Simulation summary

With GGA-PBE, we obtain for Pb2ZrSnO6 in Pmm2, no. 25 (-0.5% biaxial strain in the (001) plane) a theoretical smallest direct gap of 2.252 eV. With GW (G₀W₀@PBE), we obtain for InAlAsP in Pmm2, no. 25 (+2% uniaxial strain along [100]) a theoretical smallest direct gap of 1.542 eV. With HSE, we obtain for BaSc2B2O7 in R32 a theoretical smallest direct gap of 5.736 eV. With PBE+D3(BJ)-ATM, we obtain for cristobalite-type BPO4 in I-4 a theoretical smallest direct gap of 7.610 eV. With LDA, we obtain for AgO4I in I-42m, no. 121 (-1% biaxial strain in the (001) plane) (remark: doubtful: the gap is so narrow that the bands may be crossed or inverted) a theoretical smallest direct gap of 0.808 eV. Calculations on Sn2GeSiO8 in Cmm2, no. 35 with HSEsol yield a theoretical smallest direct gap of 3.218 eV. With r²SCAN, we obtain for GeSi2N4 in P21/m, no. 11 a theoretical smallest direct gap of 4.394 eV. Calculations on a 2D form of MoTe2 with HSE06@PBE yield a theoretical smallest direct gap of 1.669 eV. With r²SCAN, we obtain for YAl4N5 in R-3m a theoretical smallest direct gap of 1.679 eV. Calculations on monoclinic NaOH in P21/m (+0.8% uniaxial strain along [001]) with HSE06@PBE yield a theoretical smallest direct gap of 4.562 eV. Calculations on TlBiI4 in Cmmm, no. 65 with GW (G₀W₀@PBE) yield a theoretical smallest direct gap of 1.710 eV. Calculations on InGaAlP3 in P3m1, no. 156 (-3% biaxial strain in the (0001) plane) with PBE+D3(BJ) yield a theoretical smallest direct gap of 1.073 eV. With HSE06@PBE, we obtain for NaMg4LaAs4 in P2/m, no. 10 a theoretical smallest direct gap of 1.447 eV. With GGA-PBE, we obtain for Na2TaNbO6 in P4/m (+3% biaxial strain in the (001) plane) a theoretical smallest direct gap of 1.929 eV. Calculations on GaAlAs2 in P3m1, no. 156 with HSE06@PBE yield a theoretical smallest direct gap of 1.255 eV. Calculations on Ga3PAs2 in P3m1 (P3m1 order with 17% unlike pairs) with r²SCAN+D3(BJ) yield a theoretical smallest direct gap of 1.045 eV. Calculations on MgBrI in P3m1 (-0.8% uniaxial strain along [11-20]) with HSE06@PBE yield a theoretical smallest direct gap of 4.150 eV. Calculations on a 2D form of Hf2ZrS6 (+2% biaxial strain in its plane) with HSE06@PBE yield a theoretical smallest direct gap of 2.476 eV. Calculations on GeSi2 in P3m1, no. 156 (-1.6% biaxial strain in the (11-20) plane) with mBJ yield a theoretical smallest direct gap of 1.761 eV. Calculations on MgSc2S4 in Fd-3m (-3% biaxial strain in the (001) plane) with GGA-PBE yield a theoretical smallest direct gap of 1.365 eV. As measured, unstrained MgSc2S4 (Fd-3m) has a band gap of 3.0 eV (powder, 300 K, optical). Calculations on Al2InGaO6 in P-6m2 with HSE yield a theoretical smallest direct gap of 3.432 eV. With HSEsol, we obtain for NaCu2Br3 in Cmcm, no. 63 a theoretical smallest direct gap of 2.922 eV. With HSE, we obtain for Ba2HfPbO6 in P4/mmm, no. 123 (+2.4% uniaxial strain along [001], other dimensions held) a theoretical smallest direct gap of 1.616 eV. With HSE06@PBE, we obtain for MgSiSe3 in Cm, no. 8 (at 1.5 GPa) a theoretical smallest direct gap of 1.716 eV.